We ran PBEsol on a sheet of In3GaSe3S and found that its formation energy is -0.50 eV/atom.
We ran PBEsol on PbRuO3 in I4/mcm, No. 140 and found that its formation energy is -1.01 eV/atom.
We ran WC on CoCuSi2 in Pmc21, No. 26 (remark: doubtful: it includes the strain energy of another functional's geometry) and found that its formation energy is -0.29 eV/atom.
We ran SevenNet-0 (machine-learned potential) on Ba2P in R-3m, No. 166 (remark: doubtful: it relaxed to a cell whose proportions differ from the given one's by over 8%) and found that its formation energy is -0.99 eV/atom.
We ran r²SCAN on Al3GaAs4 in P-43m, No. 215 and found that its formation energy is -0.59 eV/atom.
We ran PBE on Zr4C3N in Pm-3m, No. 221 and found that its formation energy is -1.18 eV/atom.
We ran PBEsol on rock-salt InAs (remark: doubtful: it includes the strain energy of another functional's geometry) and found that its formation energy is -0.05 eV/atom. Experiment gives InAs (zincblende, F-43m) a formation enthalpy of -57.7 kJ/mol (300 K).
When PbCd4Se5 in Imm2, No. 44 is calculated with LDA, the formation energy is -0.46 eV/atom.
We ran PW91 on WC-type MoN in P-6m2, No. 187 (remark: doubtful: it includes the strain energy of another functional's geometry) and found that its formation energy is -0.37 eV/atom. Experiment gives MoN (phase not stated) a formation enthalpy of -70 kJ/mol.
We ran MACE-MPA-0+D3(BJ) (machine-learned potential) on Na3TaNb2O9 in Amm2, No. 38 and found that its formation energy is -2.68 eV/atom.
We ran LDA on Hf3TiSi2Ge2 in Fmmm, No. 69 (remark: doubtful: it includes the strain energy of another functional's geometry) and found that its formation energy is -0.50 eV/atom.
We ran MACE-MPA-0 (machine-learned potential) on Cd2ZnS2Se in Imm2, No. 44 and found that its formation energy is -0.68 eV/atom.
We ran PBE on β-Sn3N4 in P63/m, No. 176 (remark: doubtful: it includes the strain energy of another functional's geometry) and found that its formation energy is 0.45 eV/atom.
When AgAlTe2 in I-42d, No. 122 is calculated with PET-OMAD-S+D3(BJ) (machine-learned potential), the formation energy is -0.18 eV/atom.
We ran PBEsol+D3(BJ) on orthorhombic Sb2Se3 (remark: doubtful: it includes the strain energy of another functional's geometry) and found that its formation energy is -0.22 eV/atom. Experimentally, it has a formation enthalpy of -30.5 kcal/mol (298 K, high-temperature calorimetry).
We ran PBEsol on MnIrGe2 in P6/mmm, No. 191 and found that its formation energy is -0.08 eV/atom.
We ran PBE on Be4Zn6Se3STe6 in Pm, No. 6 and found that its formation energy is -0.49 eV/atom.
When LaY2AlO6 in Cmc21, No. 36 is calculated with PBE (remark: doubtful: it includes the strain energy of another functional's geometry), the formation energy is -3.39 eV/atom.
We ran PBE+D3(BJ) on a sheet of In3GaTe2SeS (remark: doubtful: it includes the strain energy of another functional's geometry) and found that its formation energy is -0.32 eV/atom.
When BaSrTi2O6 in Fm-3m, No. 225 is calculated with PBE, the formation energy is -3.11 eV/atom.
When Mg5ZnS2Se3Te in Pm, No. 6 is calculated with r²SCAN, the formation energy is -1.32 eV/atom.
When alpha-quartz SiO2 is calculated with PBE, the formation energy is -2.79 eV/atom. In experiments on it, the formation enthalpy is -910.6 kJ/mol, or -3.146 eV/atom (298.15 K, CODATA key value).
When C3Si in R3m, No. 160 is calculated with SevenNet-l3i5 (machine-learned potential), the formation energy is 0.50 eV/atom.
When BaSrHfTiO6 in Pmmm, No. 47 is calculated with revPBE (remark: doubtful: it includes the strain energy of another functional's geometry), the formation energy is -3.26 eV/atom.